Calculated properties

evGW0@r²SCAN gives C34H44 (P-1, triclinic) (pressure: 1.5 GPa) a calculated E_gap of 3.32 eV. DFT (LDA) gives SrGeP2O8 (C2/m, monoclinic) (biaxial ε∥ = -2.4%, (001) plane) a calculated E_gap of 4.70 eV. DFT-HSE06 gives PbZrO3 (I4/m) (at 5 GPa) a calculated E_gap of 2.95 eV. DFT-HSE06 gives HgZnSn2Sb4 (Aem2) a calculated E_gap of 0.00 eV. r²SCANh gives Sn2SeTe (Pmn21, orthorhombic) (+1.6% uniaxial strain parallel to [100]) a calculated E_gap of 1.02 eV. DFT-PBEsol predicts that A15 Ti3Ir has a calculated E_gap of 0.00 eV. In experiments on Ti3Ir (Pm-3n), the band gap is 0 eV (a metal, no gap). DFT-HSE06 predicts that Mn6ZnGeN2 (P4/mmm, tetragonal) has a calculated E_gap of 0.00 eV. optPBE-vdW gives Ru4Rh (I4/m, tetragonal) a calculated E_gap of 0.00 eV.